Calculated properties

* Nb6Si5 (space group Ibam, no. 72), (001) surface: DFT (r2SCAN) r²SCAN adsorption energy E_ads of molecularly adsorbed H2O -1.04 eV
* TaSiTe (space group P4/nmm): DFT (r2SCAN) modulus of rigidity (G) 29 GPa, modulus of elasticity in tension 70 GPa
* ScAsS (space group Cmce, no. 64): DFT (r2SCAN) mass density 4.61 g cm⁻³, energy relative to competing phases 63 meV per atom, cohesive energy 4.80 eV atom⁻¹, DOS at the Fermi level 0.01 per eV per atom
* Ga2NiSc (space group Cmcm, no. 63): DFT (r2SCAN) atomic volume 15 Å^3/atom; vs experiment: volume = 15.59 Å³/atom (diffraction)